DFT results

- (010)-oriented Zr2SiGe surface (P2_1/m), 3.9 Å film: PW91 density of states within about 0.2 eV of the Fermi level 0.698 states/eV per atom
- WC-type MoN (P-6m2): PET-OMAD-S (machine-learned potential) volume 9.9 Å³ per atom [expt.: MoN (P63mc): volume 10.01 Å³/atom (diffraction)]
- Te, slab cut parallel to the (0001) plane, about 14 Å thick, with Se for the outermost Te: DFT-PBE (remark: doubtful) mean distance to the nearest neighbour 2.684 Å, height between the outermost atoms 10.62 Å, distance from a replaced site to the nearest atom of the rest of the film 2.505 Å
- (001)-oriented intermetallic CuAl5 surface (P2/m), 6.7 Å film: PET-MAD-S 1.6 (machine-learned potential) surface energy 0.97 J/m²
- gallium aluminum arsenide GaAl2As3, slab cut parallel to the (010) plane, about 12 Å thick ({110} on the underlying cubic axes): MS2 electron affinity 4.08 eV
- Ga3As2N (Cmc21): PW91 energy of mixing from GaN and GaAs in the P63mc structure 111.5 meV/atom
- titanium chromium nitride TiCrN2 (P4/mmm): DFT (LDA) net moment 0.55 μB per atom
- β-Li3PO4 (Pmn21), N substituting for O (site 2 of 3), 1 in 16: SevenNet-l3i5 (machine-learned potential) substitution energy 5.50 eV
- Ta2NbVC2 (P3m1), Ti substituting for V (site 1 of 2), 16.7% Ti: DFT-PBE lattice constant a 3.083 Å, lattice constant c 19.49 Å, mean distance from the doped site to its 3 nearest neighbours 2.145 Å, change in volume per atom 0.537 %
- (010)-oriented SnGeO4 surface (Cmmm), 6.6 Å film: HSE06@PBE ionization potential 9.05 eV
- ScAgSn (P31m), Al substituting for Sn (next to 6 Ag and 3 Sc), 1 in 9: MACE-MPA-0 (machine-learned potential) substitution energy 0.11 eV
- c-Hf3N4, S incorporated on the N sublattice (S_N), 1 in 16: DFT-PBE lattice constant a 6.807 Å, mean distance from the doped site to its 9 nearest neighbours 2.556 Å, change in volume per atom 4.324 %
- Nb2O5 (Pbam): PBE0 computed band gap 4.75 eV [expt.: Nb2O5 (amorphous): band gap 3.4 eV]
- scandium aluminum indium nitride Sc3AlIn2N6 (C2/m): DFT (LDA) density 6.001 g/cm³, mean distance to the nearest neighbour 2.163 Å, lattice constant a 13.77 Å, lattice constant b 3.161 Å, lattice constant c 6.219 Å, β of the conventional cell 103.5 °
- Mg3SnGe2Si2N8 (P1): DFT-PBE volume 12.2 Å³ per atom
- Ba2N (R-3m): DFT-PBE density of states within about 0.4 eV of the Fermi level 0.542 states/eV per atom
- silver yttrium oxide AgYO2 (P6_3/mmc), neutral vacant Y site (Va_Y), 32-atom cell, from the pure elements: MACE-MPA-0 (machine-learned potential) defect formation energy 11.75 eV
- (100)-oriented monoclinic CoGe surface, 11.4 Å film: DFT-PBEsol work function 4.57 eV
- titanium tungsten niobium silicide TiW2NbSi4 (Pmm2), neutral Ti antisite on the W site (Ti_W) (next to 4 Nb, 6 Si and 2 W), 32-atom cell, from the pure elements: DFT (r2SCAN) defect formation energy -1.38 eV
- (11-20)-oriented Sn2SiC surface (R3m), 5.8 Å film: DFT (r2SCAN) computed band gap 0.00 eV
- Bi3SbSe2STe3 (Cm): PBE+D3 hole mass (harmonic mean over directions) 0.150 m_e, energy of mixing from Bi3SbS3Te3 and Bi3SbSe3Te3 in the Cm structure 2.867 meV/atom
- Ge3Si3N8 (Pm): DFT-PBEsol lattice constant a 7.822 Å, lattice constant b 2.996 Å, lattice constant c 7.847 Å
- (11-20)-oriented A-type Sc2O3 surface, 10.1 Å film: DFT-PBEsol mean distance to the nearest neighbour 2.016 Å, distance between the film's outermost nuclei 8.699 Å, shortest distance between two atoms 1.920 Å
- gallium arsenide GaAs, slab cut parallel to the (110) plane, about 10 Å thick, with Sb for the outermost As: DFT-PBE computed band gap 0.35 eV
- (100)-oriented Ga5P4Sb surface (Imm2), 6.0 Å film: DFT-PBE mean distance to the nearest neighbour 2.398 Å, distance between the film's outermost nuclei 4.922 Å, shortest distance between two atoms 2.348 Å
- zinc cadmium sulfide ZnCd2S3 (Cmc2_1): Stillinger-Weber (force field) volume 23.0 Å³ per atom
- titanium silicide TiSi (Cmmm), Hf incorporated on the Ti sublattice (Hf_Ti), 1 in 16: BLYP (remark: doubtful: it includes the strain energy of another functional's geometry) substitution energy 0.22 eV
- LaN3O6 (R3m), Hf incorporated on the La sublattice (Hf_La), 1 in 5: DFT-PBEsol (remark: doubtful) substitution energy 2.80 eV
- HfNb2VC4 (R3m), neutral C vacancy (next to 3 Hf and 3 Nb), 32-atom cell, from the pure elements: r²SCAN+SOC (remark: doubtful: it includes the strain energy of another functional's geometry) defect formation energy 1.18 eV
- bcc Rb, neutral O interstitial defect (O_i), 32-atom cell, from the pure elements: MACE-MPA-0 (machine-learned potential) defect formation energy -3.05 eV
- (010)-oriented LaCN2Cl surface (P2_1/m), 6.0 Å film: DFT-PBEsol mean distance to the nearest neighbour 1.773 Å, distance between the film's outermost nuclei 6.117 Å, shortest distance between two atoms 1.213 Å
- tin copper oxide SnCuO2 (P4mm), 2D sheet, 4 layers: PBE+D3(BJ) (remark: doubtful) density of states within about 0.2 eV of the Fermi level 0.408 states/eV per atom